Computed values

| compound | space group | method | remark | result | experiment |
|---|---|---|---|---|---|
| monoclinic C₂H₇Cl₂MnNO₂ | C2/c | r2SCAN+U+rVV10 | - | cell volume per atom 11.1 Å³/atom | volume 11.58 Å³/atom (293 K, diffraction) |
| orthorhombic AgAuZn₁₄ | Amm2 | r²SCAN | - | absorptive part of the interband relative permittivity at 0.5 eV 107; absorptive part of the interband relative permittivity at 0.75 eV 43; absorptive part of the interband relative permittivity at 1 eV 50; absorptive part of the interband relative permittivity at 1.25 eV 69; absorptive part of the interband relative permittivity at 1.5 eV 60; absorptive part of the interband relative permittivity at 2 eV 33 | - |
| Cs3NaCe3Te8 | R-3m | r2SCAN+rVV10 | - | average Bader charge of Cs 0.78 e; average Bader charge of Na 0.85 e; average Bader charge of Ce 1.70 e; average Bader charge of Te -1.04 e | - |
| orthorhombic CrCo₆Ga₅ | Cmmm | r²SCAN | - | elastic stiffness C11 336 GPa; elastic stiffness C12 64.2 GPa; elastic stiffness C13 143 GPa; elastic stiffness C22 335 GPa; elastic stiffness C23 136 GPa; elastic stiffness C33 288 GPa | - |
| orthorhombic La₂YRh | Cmcm | r²SCAN | - | DOS(EF) 0.98 per eV per atom | - |
| monoclinic CsTlBeBr₄ | P2₁/m | r2SCAN+rVV10 shifted to the HSE06 gap | - | direct absorption edge (α = 1 μm⁻¹) 4.53 eV; computed excess of the optical onset over the energy gap 0.06 eV; direct absorption edge (α = 10 μm⁻¹) 5.23 eV; α_direct at λ = 589 nm 0.00 per μm; ideal solar cell efficiency η (thickness L = 0.5 μm, direct absorption) 0.0 % | - |
| orthorhombic La₄Ni₃Ir | Pmm2 | r²SCAN | - | cell volume per atom 23.1 Å³/atom | - |
| tetragonal Ta₅Ni₄P₄ | I4/m | r²SCAN | metallic, and in good metals electrons carry most of the heat | Pugh's ductility index (B/G) 1.96; vl 5.76 km/s; vt 3.17 km/s; Debye-averaged speed of sound 3.54 km/s; θD 446 K; minimum phonon thermal conductivity 1.2 W/m-K | - |